First-principles data

MACE-MPA-0 (machine-learned potential) run on SnPbSSe [R3m, no. 160] finished: atomic volume = 28 A^3/atom
PBE run on CoRu2Si6 [P-3m1, no. 164] finished: DOS within ~0.2 eV of EF = 0.411 states/eV per atom
PBEsol run on Fe4Co2PtNi [Amm2, no. 38] finished: a-axis lattice constant = 2.706 Å, b lattice parameter = 5.635 Å, lattice parameter c = 12.12 Å, density = 10.69 g/cm^3, average nearest-neighbor distance ⟨dNN⟩ = 2.422 Å, minimum distance from Co to its nearest neighbors = 2.390 Å
MEAM (force field) run on B1 NbC, biaxially strained by -1.5% in the (111) plane finished: atomic volume = 12 A^3/atom; vs experiment: unstrained NbC (Fm-3m): volume = 11.16 Å³/atom (diffraction)
PBE run on N-phase NaNbO3, uniaxially strained by +0.75% along [0001] finished: effective mass of electrons = 1.09 m0
PBEsol run on novgorodovaite (CaCH2O3Cl), biaxially strained by -0.5% in the (001) plane finished: strain energy per atom = 0.375 meV/atom, average in-plane normal stress (+ tensile, − compressive) = -0.748 GPa
r2SCAN run on CaPbHfTiO6 [Pm, no. 6], at a pressure of 12 GPa (remark: doubtful: the cells may differ in a second way, such as a distortion that only some of them made, so their differences needn't come from the stated change) finished: largest O–ligand distance in the first coordination shell = 2.167 Å, change in cell volume = -7.949 %
Stillinger-Weber (force field) run on WSSe, 2D sheet, biaxial in-plane strain ε = +1.5% (remark: without LO-TO splitting) finished: highest optical phonon frequency at Γ = 483 cm^-1
PBEsol run on Hf2N [P42/mnm, no. 136], biaxially strained by +2.4% in the (001) plane finished: DOS within ~0.2 eV of EF = 0.430 states/eV per atom, strain energy per atom = 22.64 meV/atom, average in-plane normal stress (+ tensile, − compressive) = 9.653 GPa
PBEsol run on Ti3Mo3SiGe2 [P-62m, no. 189] finished: electronic DOS g(EF) = 0.836 states/eV per atom
PBE run on Zn3S2Se [P3m1, no. 156], biaxially strained by -2.4% in the (11-20) plane finished: static dielectric constant = 10
r2SCAN run on TiSSe, 2D sheet, +1.2% in-plane uniaxial strain perpendicular to the shortest lattice vector finished: in-plane strain perpendicular to the loading direction = -0.236 %
GFN1-xTB (tight binding) run on ZrSi5N8 [Pm] finished: min. optical phonon freq. at Γ (imag. as negative) = 64.98 cm^-1
PBEsol run on Ta [Im-3m, no. 229] finished: bulk modulus B0 = 210 GPa; vs experiment: bulk modulus = 194 GPa (bcc, ultrasonic measurement)
LDA (VWN) run on TiSnSe4, sheet, +4.8% biaxial strain in its plane (remark: doubtful) finished: DOS within ~0.2 eV of EF = 0.375 states/eV per atom
AM05 run on HfZr3N4 [R-3m, no. 166], uniaxially strained by -0.75% along [0001] finished: DOS within ~0.2 eV of EF = 0.289 states/eV per atom
r2SCAN run on Ca4Ni9O17 [C2] finished: largest local magnetic moment (spin contribution) = 1.880 μB
PBE run on α-Ca2SiO4 [P-3m1, no. 164] (remark: doubtful: it includes the strain energy of another functional's geometry) finished: E_f = -2.9 eV/atom; vs experiment: Ca2SiO4 (β (larnite), P21/c): formation enthalpy = -2255 kJ/mol (298.15 K)
PBE run on B8 FeO, uniaxially strained by +3% along [11-20] finished: magnetic moment per atom = 0.0 μB per atom
PBEsol run on MnTe [Fm-3m, no. 225] (remark: not the ground state; without LO-TO splitting) finished: highest optical phonon frequency at Γ = 164 cm^-1; vs experiment: MnTe (F-43m): highest zone-centre phonon = 190 cm⁻¹ (film, 17 K, Raman scattering)
LDA run on cubic BP finished: atomic volume = 11 A^3/atom; vs experiment: volume = 11.77 Å³/atom (diffraction)
GFN1-xTB (tight binding) run on WMoS4 [P-3m1], -0.5% biaxial strain in the (0001) plane (remark: doubtful: it relaxed to a cell whose proportions differ from the given one's by over 8%) finished: atomic volume = 17 A^3/atom
PBE run on InGaP2 [P3m1, no. 156] finished: density = 4.334 g/cm^3, average nearest-neighbor distance ⟨dNN⟩ = 2.437 Å, a-axis lattice constant = 4.042 Å, lattice parameter c = 6.675 Å, ⟨d⟩ from the P site to its 4 NNs = 2.486 Å
r2SCAN run on MnPtNi6 [Pmm2] finished: DOS within ~0.2 eV of EF = 1.078 states/eV per atom, spin polarization around the Fermi energy = -71.95 %, largest local magnetic moment (spin contribution) = 3.617 μB
PBEsol run on MgPbO3 [Pm-3m, no. 221] (remark: doubtful) finished: DOS within ~0.2 eV of EF = 0.066 states/eV per atom
PBE+D3(BJ) run on GePtS2Se2 [P3m1, no. 156], biaxially strained by -3% in the (0001) plane finished: a-axis lattice constant = 3.482 Å, lattice parameter c = 22.61 Å, density = 6.851 g/cm^3, average nearest-neighbor distance ⟨dNN⟩ = 2.443 Å, minimum distance from Ge to its nearest neighbors = 2.439 Å, largest Ge–ligand distance in the first coordination shell = 2.532 Å
LDA run on CeTe3, 2D sheet, biaxial in-plane strain ε = -2% finished: work function Φ = 4.6 eV
WC run on cubic ScPb2TaO6 [Fm-3m, no. 225] finished: computed minimum direct band gap = 2.451 eV
SevenNet-0 (machine-learned potential) run on ε-FeSi [P213], -1.6% uniaxial strain along [111] (remark: without LO-TO splitting) finished: highest optical phonon frequency at Γ = 411 cm^-1; vs experiment: unstrained FeSi (cubic B20, P213): highest zone-centre phonon = 436 cm⁻¹ (Raman scattering)
PBE+D3(BJ) run on W3VS8 [P-6m2] finished: atomic volume = 17 A^3/atom
HSE06@PBE run on rutile MgF2, at a pressure of 5 GPa finished: computed minimum direct band gap = 9.739 eV; vs experiment: MgF2 (P42/mnm) at ambient pressure: band gap = 12.0 eV
PBE run on SiZr3O8 [Pmm2, no. 25] finished: E_f = -3.0 eV/atom